Calculated properties

We ran PBEsol on Mn2Hg2SeTe3 (Cm) (remark: doubtful: it relaxed to a cell whose proportions differ from the given one's by over 8%) and found that its total magnetic moment per atom is 1.23 μ_B/atom.
When double perovskite Sr₂NiWO₆ (I4/m, #87) is calculated with mBJ, the total magnetic moment per atom is 0.20 μ_B/atom.
When trigonal Co₅Ru₄Ni (P3m1, #156) is calculated with r2SCAN, the total magnetic moment per atom is 0.96 μ_B/atom.
When VNi (I41/amd) is calculated with PBEsol+SOC, the total magnetic moment per atom is 0.55 μ_B/atom.
We ran HSE06 on rhombohedral Ca₃Ir₂O₆ (R3̄c, #167) (same cell size and shape as Ca₃Co₂O₆) and found that its total magnetic moment per atom is 0.00 μ_B/atom.
We ran HSE06 on monoclinic TiZrVTe₆ (Cm, #8) (biaxially strained by +1.6% in the (001) plane, cell otherwise fixed) and found that its total magnetic moment per atom is 0.20 μ_B/atom.
We ran optB88-vdW on trigonal CoCl₂ (P3̄m1, #164) and found that its total magnetic moment per atom is 1.00 μ_B/atom.
When hexagonal FeCoSn (P6₃/mmc, #194) is calculated with r2SCAN, the total magnetic moment per atom is 1.26 μ_B/atom. Measurements on it find a saturation moment per atom of 0.8567 μB (polycrystal, 5 K, SQUID magnetometry).
We ran HSE06 on trigonal Rb₂ReF₆ (P3̄m1, #164) and found that its total magnetic moment per atom is 0.33 μ_B/atom.
We ran r2SCAN on rhombohedral RuAuF₆ (R3̄, #148) and found that its total magnetic moment per atom is 0.38 μ_B/atom.
We ran r2SCAN on hexagonal Mn₃Si (P6₃/mmc, #194) (UUD spin structure) and found that its total magnetic moment per atom is 0.60 μ_B/atom.
We ran PBEsol on tetragonal Yb₂NiPdSb₂ (P4̄m2, #115) (same cell size and shape as Yb₂PdPtSb₂) (remark: doubtful: the cells may be in different spin or electronic states, so their differences needn't come from the stated change) and found that its total magnetic moment per atom is 0.10 μ_B/atom.
We ran MS-PBEl on tetragonal YMnRuGe₂ (I4̄m2, #119) and found that its total magnetic moment per atom is 0.55 μ_B/atom.
We ran LDA on trigonal Mo₂VSe₂Te₄ (P3m1, #156) and found that its total magnetic moment per atom is 0.09 μ_B/atom.
We ran r2SCAN on tetragonal Mn₂Pd₃Al (P4mm, #99) and found that its total magnetic moment per atom is 1.44 μ_B/atom.
We ran AK13 on rhombohedral FeTlO₃ (R3̄, #148) and found that its total magnetic moment per atom is 0.00 μ_B/atom.